Calculated properties

* CsRbK2OI2 [I4mm]: DFT (PBEsol) CBM effective mass 0.33 m0
* monoclinic Zn2Sn2Sb3P [C2]: DFT (r2SCAN) E_form -0.13 eV per atom
* cubic NiGaP [F-43m]: DFT (PBEsol) elastic stiffness coefficient c44 43.38 GPa, ν (Hill average) 0.392, vL (polycrystal) 5.338 km s⁻¹, aggregate shear-wave velocity VS 2.247 km s⁻¹, elastic-constant Debye temperature TD 315.2 K
* BaCu2P4 [Fddd]: HSEsol theoretical Eg (direct) 1.093 eV
* trigonal Pd2Tl3 [P-3m1], -0.8% biaxial strain in the (10-10) plane: DFT (r2SCAN) cell volume per atom 22.1 Å³ per atom
* monoclinic Na2ScSbS4 [P2/m]: DFT (LDA) theoretical Eg 1.20 eV
* P2Se [P21/m], -1.5% biaxial strain in the (001) plane: rVV10 lowest zone-centre optic mode frequency (negative when imaginary) 63.70 cm⁻¹
* trigonal TiMo3S4Te4 [P3m1], -0.5% uniaxial strain along [11-20]: rVV10 (remark: without LO-TO splitting) top zone-centre optical mode 402 cm⁻¹
* trigonal AlB2P2Sb [P3m1], on the lattice of GaB2P2Sb: DFT (r2SCAN) average nearest-neighbor distance ⟨dNN⟩ 2.123 Å, average of the 4 shortest interatomic distances from the Al site 2.297 Å
* trigonal Te [P3121], at 2 GPa: DFT (PBEsol) (remark: without LO-TO splitting) top zone-centre optical mode 127 cm⁻¹; vs lab value: Te (hexagonal (trigonal) tellurium, P3121) at ambient pressure: highest zone-centre phonon = 141.1 cm⁻¹ (Raman)
* monoclinic Ge2TeSe6 [C2/m]: HSEsol theoretical Eg 0.00 eV
* orthorhombic CoAl5 [Pmmm]: EAM (force field) (remark: without LO-TO splitting) top zone-centre optical mode 298 cm⁻¹
* monoclinic ScInZr4N6 [C2/m]: GAM DOS near EF (about ±0.4 eV) 0.239 states/eV per atom
* orthorhombic Sc4PdAg [Cmmm]: WC DOS near EF (about ±0.2 eV) 1.680 states/eV per atom
* orthorhombic Ag2AsS3 [Imm2], -1.5% biaxial strain in the (100) plane: DFT (PBEsol) lowest zone-centre optic mode frequency (negative when imaginary) 37.56 cm⁻¹
* triclinic ScO2 [P-1], +2% uniaxial strain along [001]: r2SCAN+D3(BJ) theoretical Eg 0.00 eV
* rhombohedral CaIrGaAl [R3m]: PET-OMAD-S (machine-learned potential) (remark: without LO-TO splitting) top zone-centre optical mode 353 cm⁻¹
* rhombohedral MgLa2ZrO6 [R-3]: hybrid DFT (HSE06) theoretical Eg 6.11 eV
* monoclinic ScBr2I [C2/m], on the lattice of TlBr2I: r2SCAN+rVV10 (remark: without LO-TO splitting) top zone-centre optical mode 166 cm⁻¹
* triclinic Na2InAsIBr5 [P1]: DFT (PBEsol) (remark: doubtful) average ε∞ 6.377, n∞ (orientational average) 2.525
* Hf4CN [Cmmm]: PET-OMAD-S (machine-learned potential) lowest zone-centre optic mode frequency (negative when imaginary) -62.39 cm⁻¹
* tetragonal RhPt2Sn [P4/mmm]: DFT (PBEsol) cell volume per atom 15.6 Å³ per atom
* orthorhombic ordered SnSe0.5S0.5 [Pmc21]: rev-vdW-DF2 maximum zone-centre phonon frequency ω_max of the modelled cell 246.4 cm⁻¹
* Ta2MoSi2 [P4/mbm]: PET-OMAD-S (machine-learned potential) cell volume per atom 15.0 Å³ per atom
* rhombohedral RbTlI2 [R3m]: DFT (PBEsol) E_form -1.17 eV per atom
* monoclinic BaSrPb4Te6 [C2/m]: DFT (PBEsol) vL (polycrystal) 3.079 km s⁻¹, aggregate shear-wave velocity VS 1.696 km s⁻¹, elastic-constant Debye temperature TD 171.4 K
* Ca4AsSbO [I4mm], +1.6% biaxial strain in the (100) plane: evGW@r2SCAN (remark: doubtful: differences from other cells or methods may come from unequal k-meshes, smearings or other settings) theoretical Eg 2.62 eV
* cubic ZnMgPtSb [F-43m]: DFT (LDA) E_form -0.21 eV per atom
* monoclinic SrSnS2 [Cm]: hybrid DFT (HSE06) average of the 6 shortest interatomic distances from the S site 3.004 Å
* trigonal CdBe5S5Se [P3m1]: HSEsol cell volume per atom 16.0 Å³ per atom
* zinc-blende MgS: DFT (PBEsol) (remark: without LO-TO splitting) top zone-centre optical mode 334 cm⁻¹; vs lab value: MgS (Fm-3m): highest zone-centre phonon = 240 cm⁻¹ (infrared spectroscopy)
* tetragonal ordered MgTe0.5Se0.5 [P4/mmm]: DFT (PBEsol) maximum zone-centre phonon frequency ω_max of the modelled cell 245.0 cm⁻¹, MgSe–MgTe mixing energy (Fm-3m endmembers as reference) 52.88 meV atom⁻¹